Fe4Ni, (100) film, about 12 Å thick ({211} on the underlying cubic axes)
functional: r²SCAN
WF: 3.96 eV

AlBiGaInSb4 in I-4, #82
functional: r²SCAN
remark: doubtful: the cell and its end members may not have kept one structure
enthalpy of mixing ΔH_mix from the I-42m end members In2GaAlSb4 and Bi2GaAlSb4: 22.54 meV atom⁻¹

B2FeNi in P2_1/m, #11
functional: MACE-MPA-0 (machine-learned potential)
E_form: -0.29 eV per atom

Cd3HgTe4 in P-43m, #215
functional: LDA
remark: doubtful: it includes the strain energy of another functional's geometry
enthalpy of mixing ΔH_mix from the F-43m end members CdTe and HgTe: 3.137 meV atom⁻¹

(110)-oriented LiN3Si2 surface in Cmc2_1, #36, 4.6 Å film
functional: PBE0@PBE
computed lowest direct bandgap: 5.484 eV

(10-10)-oriented Au2CuSn3 surface in P-3m1, #164, 3.7 Å film
functional: PBEsol
mean nearest-neighbour (NN) spacing: 2.648 Å
slab thickness d between the centres of the outermost atoms: 2.266 Å
separation of the closest pair of atoms: 2.583 Å

As2In5P2Sb in Cm, #8, neutral indium-on-arsenic antisite (In_As) (site 1 of 2), 30-atom cell, from the pure elements
functional: LDA
formation enthalpy: 2.01 eV

AlO4Ta in C2/m, #12
functional: PBEsol
computed largest energy gap near the Fermi level: 4.054 eV
computed ε(lowest unoccupied) − ε(highest occupied): 4.054 eV

tetragonal Fe2As in P4/nmm, (100) surface, 9.2 Å film
functional: PBE
near-Fermi-level density of states (DOS, window half-width ≈ 0.2 eV): 0.870 states/eV per atom
spin polarization near the Fermi level: -48.50 %
largest local spin magnetic moment μ_spin: 2.601 μ_B

NiGaS2Br2 in Pmm2
functional: LDA
computed band gap: 0.00 eV

TiGeSi2N4O2 in P1
functional: PBE
cell parameter a: 5.122 Å
lattice constant b: 5.460 Å
length of lattice vector c: 5.464 Å

(110)-oriented cubic CdTe surface in F-43m, #216, 9.3 Å film
functional: revPBE
VBM depth below vacuum: 5.15 eV
expt.: ionisation energy 5.8 eV ((110) face)